Simulation summary

According to r2SCAN+rVV10, cobalt antimony sulfide [P2_1/c] has a total magnetic moment per atom of 0.0 μB/atom.
According to r2SCAN+rVV10, CuAlGeTe4 [I-4] has a total magnetic moment per atom of 0.0 μB/atom.
According to DFT (r2SCAN), Ba3La2Gd2O9 [R3] has a calculated band gap of 3.6 eV.
According to VASP (PBEsol), Si, doped with 10^19.97 cm⁻³ Ga and 10^20.7 cm⁻³ Sn, grown at 1200 °C has a log₁₀ of the valence-band hole concentration in cm⁻³ of 19.97, a compensating charge density (log10 of the value in cm⁻³) of 14.79, a log₁₀ of the solubility C_sol in cm⁻³ of 20.36 and a chemical-potential supersaturation of 0.0509 eV.
In the lab, BaBi2O6 (P-31m) shows a band gap of 2.6 eV (powder, 295 K, diffuse reflectance). According to DFT (r2SCAN), BaBi2O6 [P-31m] has a calculated smallest direct band-gap energy Eg,dir of 2.00 eV.
When HfSiO4 (I41/amd) is measured, the density is 7 g/cm³ (tetragonal, 298 K). At the DFT (LDA) level, hafnon (hafnium silicate) shows a D_calc of 7.13 g/cm^3.
According to our DFT code (LDA), TaC on 2.1 nm HfO2 and 0.5 nm SiO2, oxygen plane with 3 N, contact plane with 2 Ru has a gate-source threshold voltage of 0.0907 V, a log10(JG) of -3.12 A/cm², an effective work function φ_eff of 4.29 eV and a work of separation of 6.85 J/m2.
At the DFT (r2SCAN) level, marcasite-type RuAs2 [Pnnm] shows a total magnetic moment per atom of 0.0 μB/atom.
At the DFT-PBE level, H in Rh containing 10000 ppm Ti at 150 °C and +1.5 GPa (remark: positive pressure is hydrostatic tension) shows a trap binding energy of 0.0320 eV.
At the DFT (r2SCAN) level, NbNi2Si2 [I4/mmm] shows a total magnetic moment per atom of 0.0 μB/atom.
At the DFT code (r2SCAN) level, BAs grown in a hydrogen ambient (10^−1 bar, 1600 °C, anion share 1) with Si at a doping level of 10^19 cm⁻³ and given a post-growth anneal at 1000 °C shows a log₁₀ of the valence-band hole concentration in cm⁻³ of 19.00, an acceptor transition level relative to the VBM of 0.0453 eV, a compensating charge density (log10 of the value in cm⁻³) of 15.74, a log₁₀ of the solubility C_sol in cm⁻³ of 20.28 and a chemical-potential supersaturation of -0.687 eV.
At the DFT (r2SCAN) level, ordered Rb0.5K0.5BiO3 [R3] shows a volume per atom of 18 Å^3/atom.
According to r2SCAN+rVV10, OsGe2 [C2/m] has a formation energy from the elements of -0.1 eV/atom.
According to rev-vdW-DF2, PdSnF8 [C2/m] has a D_calc of 4.72 g/cm^3 and a formation energy ΔEcp relative to the most competing phases of 49 meV atom⁻¹.
At the r2SCAN+rVV10 level, BaCS3 [Pna2_1] shows a volume per atom of 23 Å^3/atom.
At the r2SCAN+D4 level, monoclinic scandium oxyfluoride shows a D_calc of 3.90 g/cm^3 and a formation energy ΔEcp relative to the most competing phases of -25 meV atom⁻¹.
According to DFT-PBE, a (111) slab of B2 YCu has a surface energy σ of 1.2 J/m2.
At the DFT-PBE level, La4Cu2S3 [P-3m1] shows a total magnetic moment per atom of 0.0 μB/atom.
According to r2SCAN+rVV10, BaCd [Pm-3m] has a total magnetic moment per atom of 0.0 μB/atom.
At the PET-MAD, by classical dynamics level, KPb3F7 [R3m] (element: F, temperature: 800, vacancies: 0) shows a log10 D*(F) at 800 K (value or upper limit, perfect crystal, universal-potential MD) of -4.61 cm²/s, a log₁₀ σ_ion of F (value or upper limit, 800 K, perfect crystal, uMLIP-MD) of 0.40 S/cm and a universal-potential MD activation energy Q for fluorine diffusion in the ideal crystal of 0.21 eV.
According to DFT-PBE, Li3Ca3Cu2P2 [R3m] has a D_calc of 2.78 g/cm^3, a formation energy ΔEcp relative to the most competing phases of 57 meV atom⁻¹, an E_coh per atom of 3.08 eV/atom and a density of states at the Fermi level of 0.35 per eV per atom.
According to our DFT code (PBE), Os3Ag/Os(0001) under +1% strain at 300 °C and 1000 Pa (remark: counted from water less hydrogen) has an O adsorbate energy of -0.63 eV.
According to r2SCAN+rVV10, RuMo2Se4 [P-1] has a volume per atom of 21 Å^3/atom.
At the DFT (r2SCAN) level, InSe: monolayer InSe with 2 O added and 1 Se removed, structure 8eee46 shows an energy relative to the starting structure of -0.91 eV.
According to hybrid DFT (HSE06), AlHF2 [Cc] has a calculated smallest direct band-gap energy Eg,dir of 6.99 eV.
According to r2SCAN+rVV10, against HSE06's band edges, H at an interstitial site in orthorhombic bismuth selenide [Pnma] has a trap depth of the deepest defect level, relative to the nearest band edge of 0.36 eV, a donor depth below Ec of 0.36 eV and an acceptor level of interstitial hydrogen above the valence-band maximum of 1.18 eV.
At the VASP (PBE) level, 4 µm of 4H-SiC, doped to 2e15 cm⁻³ (remark: an upper limit) shows a log₁₀ of the tunnelling current density Jt at the breakdown voltage of -20 A/cm².
According to DFT-PBEsol, In4P3As/GaInAs2 (cation first, ε = +1% in GaInAs2) has a barrier strain magnitude of 0.0335 %.
At the DFT-PBE level, BaCaSb [I4/mmm] shows a D_calc of 4.36 g/cm^3, a formation energy ΔEcp relative to the most competing phases of -58 meV atom⁻¹, an E_coh per atom of 3.12 eV/atom and a density of states at the Fermi level of 0.27 per eV per atom.
According to hybrid DFT (HSE06), calcium sulfate [I4_1/a] has a calculated band gap of 8.2 eV.
According to r2SCAN+rVV10, GdZrSb [I4/mmm] has a formation energy from the elements of -0.9 eV/atom.
According to DFT (r2SCAN), PbZrSi2O8 [Pmma] has a D_calc of 5.93 g/cm^3, a formation energy ΔEcp relative to the most competing phases of 62 meV atom⁻¹ and an E_coh per atom of 6.03 eV/atom.